Calculated properties

Within PBEsol, MoW2MgN6 (R3m, no. 160) is found to have a computed min. direct gap of 1.50 eV.

yttrium phosphate (P-4m2, no. 115) (non-spin-polarized) was studied in r²SCAN, where its computed min. direct gap equals 4.91 eV. Experimentally, YPO4 (I41/amd) has an optical gap of 8.55 eV (powder, 7 K, exciton peak in VUV luminescence excitation spectrum).

magnesium acetylide (P4_2/mnm, no. 136) was studied in HSE06, where its computed min. direct gap equals 3.94 eV.

Within r²SCAN, Ag2Sr2O3 (I4/mmm, no. 139) is found to have a computed min. direct gap of 0.99 eV.

Within r2SCANh, Be7B2C3 (P63mc) is found to have a computed min. direct gap of 2.92 eV, a density ρ of 2.44 g/cc and an energy above the convex hull of competing phases of 141 meV/atom.

Within HSE06, Fr5BiH2 (Ibam) is found to have a computed min. direct gap of 0.84 eV.

Within HSE06, ordered Cd0.75Zn0.25Se (P-43m, no. 215) is found to have a computed min. direct gap of 1.70 eV and a computed E_g^SOC of 1.56 eV.

BaIn2O4 (P21/c) was studied in r2SCANh, where its computed min. direct gap equals 2.66 eV, its computed E_g^SOC equals 2.66 eV, its density ρ equals 6.97 g/cc and its energy above the convex hull of competing phases equals 19 meV/atom. In experiments on it, the band gap is 2.8 eV (monoclinic, powder, diffuse reflectance).

Within r²SCAN, Mo2SiO5 (P-62m, no. 189) is found to have a computed min. direct gap of 0.45 eV.

Within r2SCANh, chalcopyrite silver aluminum sulfide is found to have a computed min. direct gap of 3.20 eV, a computed E_g^SOC of 3.17 eV, a density ρ of 3.89 g/cc and an energy above the convex hull of competing phases of -87 meV/atom. As measured, it has a band gap of 3.13 eV (chalcopyrite), a band gap of 3.13 eV (single crystal, room-temperature gap) and a density of 3.94 g/cm³ (chalcopyrite).

BiPO4 (C2/c) was studied in HSE06, where its computed min. direct gap equals 4.90 eV and its computed E_g^SOC equals 4.04 eV. As measured, BiPO4 (P21/c) has an optical gap of 3.8 eV (from a Tauc plot for an indirect gap, at an unstated temperature, by diffuse reflectance, on a powder).

RuGa2O5 (Cmcm, no. 63) was studied in r²SCAN, where its computed min. direct gap equals 0.61 eV.